Simulation summary

* monoclinic Hf$_{3}$Zr$_{3}$CN$_{5}$ [P2/m]: r²SCAN+rVV10 calculated band gap 0.00 eV
* monoclinic zirconium(IV) bromide [P2/c]: optB86b-vdW calculated band gap 2.75 eV
* orthorhombic magnesium silicon nitride [Pna2$_{1}$], +2% uniaxial strain along [100]: DFT-LDA calculated band gap 3.83 eV [lab value: unstrained MgSiN2 (Pna21): band gap 5.6 eV (X-ray emission and absorption)]
* cubic ordered BaTe$_{0.75}$Se$_{0.25}$ [Pm$\bar{3}$m]: GW (G0W0@PBE) calculated band gap 2.53 eV
* monoclinic ordered MoS$_{1.25}$Se$_{0.75}$ [Pm], -2.4% biaxial strain in the (001) plane: GW (G0W0@PBE) calculated band gap 1.13 eV
* cubic CsO$_{4}$Cl [F$\bar{4}$3m], +1.6% biaxial strain in the (001) plane: PW91 calculated band gap 5.12 eV
* MgCdSiGeO6 [R3], +0.75% biaxial strain in the (0001) plane: HSE06@PBE calculated band gap 4.33 eV
* SrSnO3 [Imma], at 7.5 GPa: revPBE+D3(BJ) calculated band gap 1.92 eV [lab value: SrSnO3 (Pnma) at ambient pressure: band gap 4.1 eV]
* 1T-hafnium(IV) selenide [P$\bar{3}$m1]: LDA (VWN) calculated band gap 0.16 eV [lab value: band gap 1.13 eV (1T octahedral layered)]
* hexagonal silicon(IV) sulfide [P6$_{2}$22]: HSE06@PBE calculated band gap 3.02 eV
* Hf3WC4 [R-3m], -1.2% biaxial strain in the (11-20) plane: GGA-PBE calculated band gap 0.00 eV
* rhombohedral AgLiTaNbO$_{6}$ [R3], -1% uniaxial strain along [0001]: GGA-PBEsol calculated band gap 2.21 eV
* monoclinic ordered In$_{0.75}$Al$_{0.25}$P$_{0.5}$As$_{0.5}$ [Pm]: HSE06 hybrid DFT calculated band gap 1.25 eV
* Pt2Ge [P63/mmc], at 6 GPa: GGA-PBEsol calculated band gap 0.00 eV
* magnesia: HSE06@PBE calculated band gap 6.24 eV [lab value: band gap 7.8 eV (direct)]
* tetragonal RuNiAl$_{2}$ [P4/mmm], +1.6% uniaxial strain along [001]: RPBE calculated band gap 0.00 eV